First-principles data

Compound, Space group, System, Functional, Remark, Result, measured
Mg9Zr3Zn2Cu22, P31m, distant dopant pair, HISS, doubtful: it includes the strain energy of another functional's geometry, defect pairing energy (negative when pairing is favourable) -0.025 eV, -
AgZn4, C2/m, "(001) surface, 5.5 Å thick", r²SCAN+SOC, -, work function φ 4.15 eV, -
Ti6CN2, P42/mnm, "(001) surface, 13.7 Å film", r²SCAN, -, average nearest-neighbour interatomic distance 2.031 Å; slab thickness between the outermost nuclei 12.05 Å; shortest interatomic distance d_min 1.905 Å, -
Zr5Sn4, P6_3/mcm, "substitutional Ti impurity at the Zr site (Ti_Zr) (7-fold site), substitution level 1/20", HSE, -, density of electronic states g(E) within roughly 0.4 eV on either side of the Fermi level 0.447 states/eV per atom, -
Sr2Au5Al5, Pmmm, "substitutional Pd impurity at the Au site (Pd_Au) (next to 6 Al), substitution level 1/10", r²SCAN, -, a-axis length 4.333 Å; unit cell dimension b 5.543 Å; length of lattice vector c 9.939 Å; average bond length at the dopant site (6 nearest neighbors) 2.673 Å; volume change per atom -0.744 %, -
Li8N2Te, I41md, "Br substituting for Te, 1 in 4", WC, "doubtful: the moment doesn't fit the electron count, so bands are partly filled on this k-mesh", total spin magnetic moment of the cell 0.878 μB; largest on-site spin moment 0.115 μB, -
R-phase BiFeO3, -, "substitutional Pd impurity at the Fe site (Pd_Fe), substitution level 1/6", PBEsol+DMFT, -, max. long-lived d moment (PM state) 4.685 μB; maximum equal-time d-shell moment 4.714 μB, -
YTeBr, Pmmn, -, r²SCAN+D3(BJ), -, enthalpy of formation -1.98 eV atom⁻¹, -
Sc2Te3, R-3c, "(10-11) surface, 8.9 Å thick", SCAN+rVV10, doubtful: it includes the strain energy of another functional's geometry, surface formation energy 0.83 J/m^2, -
BeGePAs, Cc, "substitutional C impurity at the P site (C_P), substitution level 1/8", HSE, doubtful: it includes the strain energy of another functional's geometry, substitution energy 2.93 eV, -
Sc2Hf2Zr, R-3m, "neutral antisite Zr on the Sc sublattice (Zr_Sc), 35-atom supercell", r²SCAN, -, average nearest-neighbor outward relaxation at the defect site -0.030 Å; maximum change in position of a host atom 0.036 Å, -
TaPd, P4/nmm, "(100) surface, 9.8 Å thick", GGA-PBEsol, -, work function φ 4.16 eV, -
Ta3WO6, R3, "V substituting for Ta (site 3 of 3), 1 in 12", HSEsol, "doubtful: the cells may differ in a second way, such as a distortion that only some of them made, so their differences needn't come from the stated change", density of electronic states g(E) within roughly 0.4 eV on either side of the Fermi level 0.088 states/eV per atom, -
LiMnO4, Cmcm, -, HSE, -, a-axis length 5.478 Å; unit cell dimension b 8.391 Å; length of lattice vector c 6.543 Å, "a = 5.514, b = 8.398, c = 6.359 Å (diffraction, on the paper's own axes)"
IrCoGe2, P4/mmm, "(110) surface, 8.2 Å thick", LDA, -, density of electronic states g(E) within roughly 0.2 eV on either side of the Fermi level 0.682 states/eV per atom; largest on-site spin moment 0.000 μB, -
AlB2-type ScB2, -, -, WC, -, density of electronic states g(E) within roughly 0.4 eV on either side of the Fermi level 0.293 states/eV per atom, -
Y2InSn2, P4/mbm, "neutral antisite Y on the In sublattice (Y_In), pure-element reservoirs, 30-atom supercell", GGA-PBEsol, doubtful: a reported test of magnetic order or of stability may not show what is said of it, ΔEf -1.21 eV, -
CsSrBiBr6, P312, -, optB88-vdW, -, effective mass of electrons 1.12 m0, -
UAg2Tl2Se4, C2/m, "(010) surface, 6.3 Å film", r²SCAN, doubtful, ionisation energy 5.14 eV, -
VMoC, P3m1, "substitutional Re impurity at the Mo site (Re_Mo), doped with 25% rhenium", r²SCAN, -, a-axis length 2.963 Å; length of lattice vector c 4.536 Å; average bond length at the dopant site (3 nearest neighbors) 2.091 Å; volume change per atom -1.014 %, -
MgB7, Imma, "substitutional Ba impurity at the Mg site (Ba_Mg) (12-fold site), substitution level 1/4", LDA, doubtful: it includes the strain energy of another functional's geometry, substitution energy 7.26 eV, -
HfAuAg, I4mm, "neutral Hf-site vacancy (V_Hf), 27-atom supercell", rev-vdW-DF2, -, density of electronic states g(E) within roughly 0.4 eV on either side of the Fermi level 0.419 states/eV per atom, -
GaAl2P3, P31m, "substitutional Ge impurity at the Ga site (Ge_Ga), substitution level 1/6", HSE, -, computed largest energy gap near the Fermi level 1.720 eV; computed occupied-unoccupied gap 0.000 eV, -
double perovskite Sr2YTaO6, -, "(010) surface, 5.9 Å thick", r²SCAN, -, conduction band minimum below the vacuum level 1.54 eV, -